In experiments on CoMnGe (P63/mmc), the ordered moment is 2.4 μB (hexagonal Ni2In-type, for Mn, NMR). PBEsol predicts that CoMnGe [No. 194] has a N(E) within ~0.2 eV of E_F of 0.795 states/eV per atom, a spin polarization around the Fermi energy of -11.33 % and a maximum spin magnetic moment on a single atom of 2.494 μB.

r²SCAN predicts that CuNi₂Rh₄Co [No. 99] (remark: doubtful) has a bulk modulus B of 218 GPa.

MS1 predicts that NaCl₃ [No. 166] (+0.5% [1-100] uniaxial strain) (remark: doubtful: the cells may differ in a second way, such as a distortion that only some of them made, so their differences needn't come from the stated change) has an effective mass of electrons of 0.78 m_e.

MACE-MPA-0 (machine-learned potential) predicts that Zn₂Hg₃S₅ [No. 119] (remark: without LO-TO splitting) has a highest phonon wavenumber at q = 0 (without LO–TO splitting) of 276 cm⁻¹.

PET-MAD-S 1.6 (machine-learned potential) gives InScCS [No. 10] an E_f of -0.65 eV atom⁻¹.

As measured, CdSiAs2 (I-42d) at ambient pressure has a band gap of 1.55 eV. PBEsol0 gives chalcopyrite CdSiAs₂ [No. 122] (pressure: 4 GPa) a calculated minimum direct energy gap of 2.234 eV.

Experimentally, RhTa (phase not stated) has a band gap of 0 eV (a metal, no gap). LDA gives RhTa [No. 51] a calculated band gap of 0.00 eV.

SOGGA predicts that PbGaZn₄Ag₂Ba₂ [No. 5] (-2.4% axial strain along [010] at fixed cross-section) has a N(E) within ~0.2 eV of E_F of 0.448 states/eV per atom, an energy relative to the unstrained structure of 3.294 meV atom⁻¹ and a σ_uniaxial (tensile > 0) of -1.975 GPa.

GW (G₀W₀@r2SCAN) predicts that SnPbS₂ [No. 38] (remark: doubtful: the k-points may have missed a band edge, or a crossing of bands) has a calculated minimum direct energy gap of 1.545 eV.

PBEsol predicts that Cu₄CdSrO₆ [No. 25] has a N(E) within ~0.4 eV of E_F of 0.294 states/eV per atom.

SCAN predicts that Pt₂PdAsTe [No. 11] has a N(E) within ~0.2 eV of E_F of 0.458 states/eV per atom.

N12 predicts that alpha-Mg2V2O7 [P21/c] (-2% uniaxial strain along [010]) has a calculated minimum direct energy gap of 3.073 eV.

r2SCAN+rVV10 predicts that Hg₂CdTe₃ [No. 164] (remark: doubtful) has a N(E) within ~0.2 eV of E_F of 0.486 states/eV per atom.

SOGGA predicts that Cu₃Nb [No. 139] has a V/N of 12.8 Å3/atom.

PBEsol+DMFT predicts that Sn₄CuAg₂Ni [No. 12] has a maximum long-time d-shell magnetic moment in the paramagnetic phase of 0.026 μB, an instantaneous d-shell moment (maximum over sites) of 0.945 μB and a mass enhancement factor of 1.046.

SOGGA11 gives Ce3Ni2B2N3 [I4/mmm] (-0.5% biaxial strain in the (001) plane) a N(E) within ~0.2 eV of E_F of 1.045 states/eV per atom.

vdW-DF2 predicts that Sn₄Ag₂Au [No. 12] (-1.5% equibiaxial strain in (001)) has a N(E) within ~0.2 eV of E_F of 0.379 states/eV per atom.

MACE-MPA-0 (machine-learned potential) gives Zn₂Rh₄Sc₂B [No. 139] a V/N of 14.5 Å3/atom.

MS1 predicts that LaO₂ [No. 136] (remark: doubtful: a missing or small moment may come from starting with too little spin, or none) has a N(E) within ~0.2 eV of E_F of 0.298 states/eV per atom and a ΔE relative to C2/m of 466.9 meV atom⁻¹.

PBEsol gives LuCsCl₂Br₂ [No. 160] a harmonic mean of the directional hole effective masses of 2.108 m_e.

PBEsol predicts that Al₂IrCoBe₈ [No. 115] (-0.5% [100] uniaxial strain) (remark: doubtful) has an effective mass of electrons of 0.38 m_e.

r²SCAN predicts that Sn₂CoCu₄S₇ [No. 5] (remark: not the ground state; doubtful: the gap is so narrow that the bands may be inverted) has a harmonic mean of the directional hole effective masses of 0.180 m_e.

DD-RSH-CAM gives Ca₂GeO₄ [No. 40] (using the Sr₂GeO₄ cell parameters) a calculated band gap of 6.28 eV.

PBEsol gives CuAu₂Co₂Sb [No. 187] a magnetic moment per atom of 0.31 μB per atom.

PBEsol gives Ga₂Ru [No. 123] a V/N of 16.0 Å3/atom.

BLYP predicts that SnCd₆S₃Se₄ [No. 8] (ε_biax = +2% in the (001) plane, all other strains zero) has a calculated band gap of 0.00 eV.

SevenNet-0 (machine-learned potential) predicts that FeCr2SnO6 [R3] has a G_H of 54.70 GPa, an isotropic Young's modulus in the Voigt–Reuss–Hill (VRH) scheme of 148.4 GPa, an elastic tensor component C11 of 263.9 GPa, an elastic tensor component C12 of 156.5 GPa, an elastic tensor component C13 of 130.1 GPa and an elastic tensor component C33 of 211.2 GPa.

r2SCAN+D3(BJ) predicts that NbTaS₄ [No. 187] has a N(E) within ~0.2 eV of E_F of 0.824 states/eV per atom.

MACE-MPA-0 (machine-learned potential) predicts that In₃Sr₇O₂ [No. 65] (-1% [100] uniaxial strain) has a V/N of 28.9 Å3/atom.

r²SCAN gives Fe₂Mn₄GeSi [No. 115] (ε_biax = -3.6% in the (001) plane, all other strains zero) (remark: doubtful) a N(E) within ~0.2 eV of E_F of 0.294 states/eV per atom, a spin polarization around the Fermi energy of 90.13 % and a maximum spin magnetic moment on a single atom of 2.573 μB.

SevenNet-l3i5 (machine-learned potential) predicts that Al₅CuNi₂Co₂ [No. 10] has an E_f of -0.59 eV atom⁻¹.

rev-vdW-DF2 gives LiH₃O₂ [No. 12] a calculated band gap of 4.80 eV.